DFT results

## half-Heusler TiPtGe (space group F-43m), pressurized to 12 GPa
HSE06 results
calculated bandgap energy: 1.79 eV

## AlB2-type ZrB2 (space group P6/mmm), pressurized to 10 GPa
LDA results
calculated bandgap energy: 0.00 eV

## cuprite-type Ag2O, pressurized to 12 GPa
r2SCANh results
calculated bandgap energy: 1.18 eV
experiment: Ag2O (Pn-3m) at ambient pressure: band gap 1.2 eV

## trigonal BeZnSeTe (space group P3m1), -1.5% (0001) biaxial strain
PBEsol results
calculated bandgap energy: 1.36 eV

## rock-salt TaC
LDA (VWN) results
calculated bandgap energy: 0.00 eV

## trigonal MgZn2O3 (space group P3m1), +0.5% uniaxial deformation along [0001]
PBEsol results
calculated bandgap energy: 1.21 eV
experiment: MgZn2O3 (alloy, P63mc): band gap 3.99 eV (film, optical transmission)

## cubic HfPtSi (space group F-43m)
GW (G0W0@PBE) results
calculated bandgap energy: 1.70 eV

## rock-salt SrS, uniaxially strained by +2.4% along [111], zero transverse strain
GW (G0W0@PBE) results
calculated bandgap energy: 3.92 eV
experiment: unstrained SrS (Fm-3m): band gap 4.1 eV

## rock-salt SrTe (space group Fm-3m), +3.6% biaxial strain in the (111) plane, other dimensions held
HSE06@PBE results
calculated bandgap energy: 2.46 eV
experiment: unstrained SrTe (Fm-3m): smallest direct gap 3.6 eV (optical spectroscopy)

## trigonal ScGaAlN3 (space group P3m1)
HSEsol results
calculated bandgap energy: 2.50 eV

## tetragonal TaTiC2 (space group P-4m2)
PBE results
calculated bandgap energy: 0.00 eV

## antifluorite Li2Te, pressurized to 4.5 GPa
HSE06 results
calculated bandgap energy: 3.19 eV

## TiTaNb2C4 (space group P4/mmm)
PBE results
calculated bandgap energy: 0.00 eV

## trigonal GaAlN2 (space group P3m1), +3% biaxial strain parallel to (0001), zero out-of-plane strain
rSCAN results
calculated bandgap energy: 2.92 eV

## AlB2N2P (space group I-4m2), +2.4% biaxial strain in the (001) plane
GW (G0W0@PBE) results
calculated bandgap energy: 2.07 eV

## cubic CsHgF3 (space group Pm-3m), at the lattice parameters of CsCdF3
WC results
calculated bandgap energy: 0.89 eV

## α-quartz SiO2 (space group P3121), -0.5% biaxial strain in the (0001) plane
HSE06@PBE results
calculated bandgap energy: 7.70 eV
experiment: unstrained SiO2 (quartz, P3121): band gap 9.0 eV (approximate)

## tetragonal NaZnAs (space group P4/nmm), -2.25% (001) biaxial strain
WC results
calculated bandgap energy: 0.40 eV

## tetragonal ScInN2 (space group P4/mmm), shear strain of +2.4% between the [001] and [110] directions
GW (G0W0@PBE) results
calculated bandgap energy: 1.17 eV

## GeCoSi (space group F-43m)
LDA results
calculated bandgap energy: 0.00 eV

## cubic CaBr2 (space group Fm-3m)
PBEsol results
calculated bandgap energy: 3.69 eV

## tetragonal PbTiO3, +2% (001) biaxial strain
HSE06 results
calculated bandgap energy: 2.88 eV

## cubic CaF2, -3% biaxial strain parallel to (001), zero out-of-plane strain
PBE results
calculated bandgap energy: 7.38 eV
experiment: unstrained CaF2 (Fm-3m): band gap 12.6 eV

## rock-salt BaSe (space group Fm-3m), at 3 GPa
GW (G0W0@PBE) results
calculated bandgap energy: 2.92 eV
experiment: BaSe (NaCl structure, Fm-3m) at ambient pressure: band gap 3.42 eV (2 K, indirect, X-Gamma)

## cubic ZnTe (space group F-43m)
HSE06@PBE results
calculated bandgap energy: 2.20 eV
experiment: band gap 2.39 eV (2 K)

## AuIn2 (space group Fm-3m), +0.8% biaxial strain in the (001) plane
PBE+D3 results
calculated bandgap energy: 0.00 eV
experiment: unstrained AuIn2 (Fm-3m): band gap 0 eV (a metal, no gap)

## zinc-blende ZnS (space group F-43m), pressurized to 2.5 GPa
GW (G0W0@PBE) results
calculated bandgap energy: 3.53 eV
experiment: ZnS (β, zincblende, F-43m) at ambient pressure: band gap 3.84 eV

## AlBP2 (space group R3m), +2% uniaxial strain along [11-20]
HSE06 results
calculated bandgap energy: 1.09 eV

## ZB GaAs, shear strain of +2.25% between the [110] and [001] directions
GW (G0W0@PBE) results
calculated bandgap energy: 1.10 eV
experiment: unstrained GaAs (F-43m): band gap 1.42 eV (298 K, direct)

## 3C-SiC (space group F-43m)
PBE0 results
calculated bandgap energy: 2.98 eV
experiment: band gap 2.36 eV (3C, 300 K)

## lonsdaleite Si, +0.5% uniaxial deformation along [11-20]
HSE06 results
calculated bandgap energy: 0.92 eV
experiment: unstrained Si (4H, P63/mmc): optical gap 1.2 eV (single crystal)

## zinc-blende BeTe
WC results
calculated bandgap energy: 1.84 eV
experiment: band gap 2.8 eV (zinc blende, 300 K, indirect, optical reflection)